formula	space group	system	theory	remark	result	experiment
Al4Ga2P5Se	Cm, No. 8	far configuration	r2SCAN-L	doubtful: it includes the strain energy of another functional's geometry	energy of the pair relative to the two isolated defects 0.135 eV	-
wolframite-type scandium niobate	-	Re substitutional on Nb (ReNb), doped with 12.5% rhenium	HISS	doubtful	calculated widest band gap in the vicinity of the Fermi level 2.790 eV	undoped ScNbO4 (monoclinic wolframite-type, P2/c): band gap = 4.8 eV (powder, UV-vis diffuse reflectance)
Cu3Au-type Ir3Nb	-	Mo substitutional on Ir (MoIr), site fraction 1/24	rev-vdW-DF2	doubtful: it includes the strain energy of another functional's geometry	energy of substitution 0.93 eV	-
(11-20) Ga2Pt2SrBa surface	P-3m1, No. 164	8.7-Å-thick slab	HSE06	-	N(E) within ~0.2 eV of EF 0.494 states/eV per atom	-